DFT results

crystal & space group & case & measured & functional & volume [A^3/atom] \\
\hline
D022 titanium trialuminide & - & +2% uniaxial strain parallel to [110] & - & DFT (r2SCAN) & 16 \\
tetragonal LaC2 & I4/mmm & at 12 GPa & LaC2 (I4/mmm) at ambient pressure: volume = 16.95 Å³/atom (diffraction) & PET-OMat-S (machine-learned potential) & 15 \\
3C-SiC & F-43m & +2% biaxial strain in the (110) plane & unstrained SiC (F-43m): volume = 10.35 Å³/atom (diffraction) & revPBE+D3 & 11 \\
body-centered cubic columbium & - & under biaxial strain of +1.5% in the (001) plane & unstrained Nb (Im-3m): volume = 17.98 Å³/atom (diffraction) & GFN1-xTB (tight binding) & 19 \\
cassiterite (tin(IV) oxide) & - & under biaxial strain of +0.75% in the (001) plane & unstrained SnO2 (P42/mnm): volume = 11.92 Å³/atom (diffraction) & PET-MAD-S 1.6 (machine-learned potential) & 12 \\
K$_{2}$HBr & P4/mmm, No. 123 & - & - & DFT (PBEsol) & 31 \\
In$_{2}$GaN$_{3}$ & Immm, No. 71 & - & - & DFT (r2SCAN) & 12 \\
boron nitride & F$\bar{4}$3m, No. 216 & under biaxial strain of +1% in the (001) plane & unstrained BN (F-43m): volume = 5.91 Å³/atom (diffraction) & RPBE & 6 \\
zinc monoselenide & P6$_{3}$/mmc, No. 194 & - & ZnSe (F-43m): volume = 22.76 Å³/atom (diffraction) & DFT (r2SCAN) & 19 \\
antifluorite sodium monosulfide & Fm$\bar{3}$m, No. 225 & - & volume = 23.39 Å³/atom (diffraction) & DFT (PBEsol) & 23 \\
alpha-wolfram & - & - & volume = 15.85 Å³/atom (298 K, diffraction) & GFN1-xTB (tight binding) & 17 \\
ScAlN$_{2}$ & R$\bar{3}$m, No. 166 & under biaxial strain of -0.8% in the (0001) plane & - & DFT (PBEsol) & 10 \\